## monoclinic HfVS₄ (hafnium vanadium sulfide) (#14)
GGA-PBE results
net moment: 0.17 μB/atom

## VSnS4 (Cmmm), at 2 GPa
MS2 results
net moment: 0.18 μB/atom

## orthorhombic CuSn₃O₄ (copper tin oxide) (#25), at 4.5 gigapascals
r²SCAN results
net moment: 0.00 μB/atom

## cubic Sc₂MnSe₄ (scandium manganese selenide) (#227), -1.5% strain applied along the [001] axis
r²SCAN results
net moment: 0.71 μB/atom
experiment: unstrained Sc2MnSe4 (Fd-3m): saturation moment per atom = 0.6786 μB (single crystal, in a saturating field, 0.5 K, pulsed-field magnetization to 23 T)

## ReNbMo2S8 (P-6m2)
LDA results
net moment: 0.00 μB/atom

## orthorhombic NaLaRu₂O₆ (sodium lanthanum ruthenium oxide) (#38), +2% biaxial strain parallel to (001)
GGA-PBEsol results
net moment: 0.10 μB/atom

## rutile MnF2 (P42/mnm), +3.6% biaxial strain in the (001) plane
LDA+U results
remark: not the ground state
net moment: 1.67 μB/atom

## RbK3V2O6 (P63/mcm)
PBE+U results
net moment: 0.17 μB/atom

## monoclinic intermetallic Ru₂Co₄NiPt (#10), -1.5% biaxial strain parallel to (010)
GGA-PBE results
net moment: 0.91 μB/atom

## monoclinic BiMn₂VO₇ (bismuth manganese vanadium oxide) (#8), -2% biaxial strain parallel to (001)
LAK results
net moment: 0.73 μB/atom

## orthorhombic intermetallic MnFePtNi (#47), +1.6% biaxial strain parallel to (010)
WC results
net moment: 1.75 μB/atom

## H2NiO2 (P-3m1), started as C2/m
r2SCAN+rVV10 results
net moment: 0.40 μB/atom

## VWO5 (Pmn21)
GGA-PBE results
net moment: 0.14 μB/atom

## orthorhombic ZrCrS₂ (zirconium chromium sulfide) (#25)
GGA-PBE results
remark: not the ground state
net moment: 0.55 μB/atom

## hexagonal KBa₃Ru₂O₉ (potassium barium ruthenium oxide) (#194)
r²SCAN results
net moment: 0.33 μB/atom

## orthorhombic AgFeF₄ (silver iron fluoride) (#65)
GGA-PBEsol results
net moment: 0.00 μB/atom